Calculated properties

Formula	Space group	System	Method	Remark	Result	measured
ZrCoSi	No. 62	ε_biax = +3% in the (100) plane	HISS	-	calculated band gap 0.00 eV	-
Ag₂Zn₃In₃	No. 155	-	PBEsol	-	V/N 18.5 Å3/atom	-
TiPt₂S₅Se	No. 8	under uniaxial strain of +0.75% in the [100] direction	GLLB-SC	-	calculated band gap 1.11 eV	-
AgTlRuF₆	No. 216	-	r2SCAN	-	spin polarization near EF -100 %; max. atomic spin moment ms 1.533 Bohr magnetons	-
Ge6PbTe8	R-3	-	MVS	-	N(E) within ~0.4 eV of EF 0.307 states/eV per atom	-
RhFeBi₂O₈	No. 65	-	OFR2	-	calculated band gap 0.00 eV	-
WMo₂S₆	-	2D form, strained +3% along both in-plane axes	PBEsol	-	orientationally averaged effective hole mass (harmonic average) 2.326 m_e; ΔE vs. the undeformed cell 26.64 meV atom⁻¹; average in-plane stress σ2D (+ tensile, − compressive) 4.721 N/m	-
In₂TeSe	No. 69	-	PBEsol	-	formation energy per atom -0.32 eV/atom	-
Cu₅SnGe	No. 123	-	PBEsol	-	calculated band gap 0.00 eV	-
AgZn₅	No. 65	uniaxial ε_[010] = -2.25%, ε⊥ = 0	HSE06	-	calculated band gap 0.00 eV	-
La2Ni3MnSn4	P-4m2	-	r2SCAN	not the ground state	theoretical density 7.744 g/cm³; average nearest-neighbor distance 2.742 Å; lattice parameter along the a axis 4.455 Å; length of lattice vector c 10.63 Å; average first-shell bond length around the Sn site 2.615 Å	-
Li₂RuO₃	No. 71	-	MACE-MPA-0 (machine-learned potential)	-	B0 115 GPa	-
Zr₆VCrMn₈	No. 139	-	PET-OMat-S (machine-learned potential)	-	formation energy per atom -0.04 eV/atom	-
Ti₃ZrRu₄	No. 12	with the lattice vectors of Hf₃ZrRu₄	HSEsol	-	calculated band gap 0.00 eV	-
GdTaO4	P2/c	-	PBEsol	-	magnetic moment 1.17 μB/atom	GdTaO4 (C2/c): saturation moment per atom 1.147 μB (powder, saturating magnetisation at 2 K and 9 T)
MgMnAu₂	No. 225	-	TM	-	V/N 16.4 Å3/atom	-